Calculated properties

Crystal	Space group	Case	Theory	Remark	Result	observed
VTaB2	R-3m	lattice fixed to that of TaVC2	GGA-PBEsol	-	density of states within about 0.2 eV of the Fermi level 0.231 states/eV per atom; mean Fermi velocity 4.998 10⁵ m/s	-
AgVTe3O12	P2	-	r²SCAN	-	largest spin moment on one atom 0.000 μB	-
InGaS2	P-6m2	-	vdW-DF-cx	without LO-TO splitting	highest zone-center phonon frequency 341 cm-1	-
LaAlO3	Pm-3m	on the lattice of LaCrO3	GGA-PBEsol	-	mean distance to the nearest neighbour 2.085 Å; mean distance from the Al site to its 6 nearest neighbours 1.925 Å	-
BiScO3	P3m1	-	GGA-PBEsol	-	volume 13.6 Å³/atom	BiScO3 (C2): volume 13.73 Å³/atom (diffraction)
SnTiSe4	P-3m1	-	LDA	-	volume 22.4 Å³/atom	-
zinc tungsten oxide (ZnWO4)	P2/c	applied [100]–[010] shear of +1.5%	GGA-PBE	-	energy relative to the unstrained cell 0.140 meV/atom; shear stress 0.254 GPa	-
ZrCoCe2O6	Fm-3m	-	GGA-PBE	-	volume 12.6 Å³/atom	-
ordered Mg0.25Cd0.25Zn0.5O	P3m1	-	SevenNet-l3i5 (machine-learned potential)	-	shear modulus (Hill average) 34.43 GPa; Young's modulus (Hill average) 93.85 GPa; elastic constant C11 157.5 GPa; elastic constant C12 89.83 GPa; elastic constant C13 86.43 GPa; elastic constant C33 189.7 GPa	-
In2CdGeO6	P-6m2	-	r²SCAN	-	volume 13.1 Å³/atom	-
ordered HfSe0.75S1.25	Cm	Cm atomic arrangement with 50% mixed pairs	PBE+D3(BJ)	-	formation energy -1.56 eV/atom	-
tetragonal hafnium(IV) oxide	-	biaxial ε_∥ = +0.75%, (001) plane	GGA-PBE	-	lowest optical phonon at the zone centre (negative if imaginary) -32.05 cm⁻¹; mean electronic relative permittivity 5.034	unstrained HfO2 (phase not stated): electronic permittivity 4 (refractive index squared)
Ti2HfPb3O9	Cmmm	external pressure of 2 GPa	r2SCAN+rVV10	doubtful	hole mass (harmonic mean over directions) 0.480 m_e	-
GaScAs2O8	P-4	-	GGA-PBEsol	doubtful	hole mass (harmonic mean over directions) 6.282 m_e	-
Ge5C	P-62m	biaxial ε_∥ = +2%, (0001) plane	GGA-PBE	-	computed band gap 0.00 eV	-
silver monobromide (AgBr)	F-43m	-	GW (G0W0 from PBE)	-	computed smallest direct gap 2.413 eV	AgBr (phase not stated): smallest direct gap 4.44 eV (4.2 K, exciton peak plus binding energy, optical absorption)
GaBiO4	P3121	+3% biaxial strain in the (0001) plane	SevenNet-l3i5+D3(BJ) (machine-learned potential)	-	volume 15.8 Å³/atom	-
antimony dioxide (SbO2)	P4_2/mnm	-	TPSS	doubtful: it includes the strain energy of another functional's geometry	formation energy -1.25 eV/atom	Sb2O4 (phase not stated): formation enthalpy -213 kcal/mol (298 K)
Rh2ReYSi2	Cmmm	-	optB88-vdW	-	density of states within about 0.2 eV of the Fermi level 0.701 states/eV per atom	-
W4Se7Te	Cm	-2.4% biaxial strain in the (100) plane	PBE+D3(BJ)	-	volume 19.7 Å³/atom	-
ordered PbMgS1.75Se0.25	Cm	biaxial ε_∥ = -0.5%, (100) plane	GGA-PBEsol	-	hole mass (harmonic mean over directions) 0.370 m_e; energy relative to the unstrained cell 0.199 meV/atom; mean in-plane stress, positive in tension -0.214 GPa	-
ordered Hf0.5Zr0.5SiO4	P422	-	SevenNet-l3i5 (machine-learned potential)	-	volume 10.0 Å³/atom	-
3C-metallic silver	-	-	r²SCAN	-	mean Fermi velocity 14.68 10⁵ m/s; shear modulus (Hill average) 29.78 GPa; Young's modulus (Hill average) 81.59 GPa; elastic constant C11 125.7 GPa; elastic constant C12 94.05 GPa; elastic constant C44 45.43 GPa	shear modulus 30.3 GPa (fcc), Young's modulus 76 GPa (fcc, annealed), C11 124 GPa (fcc, 298 K), C12 93.4 GPa (single crystal, 293 K), C44 43.7 GPa (single crystal, 293 K, isothermal)
Mg2AuNi	P4/mmm	biaxial ε_∥ = -0.5%, (110) plane	revPBE	-	density of states within about 0.2 eV of the Fermi level 0.439 states/eV per atom; mean Fermi velocity 6.749 10⁵ m/s	-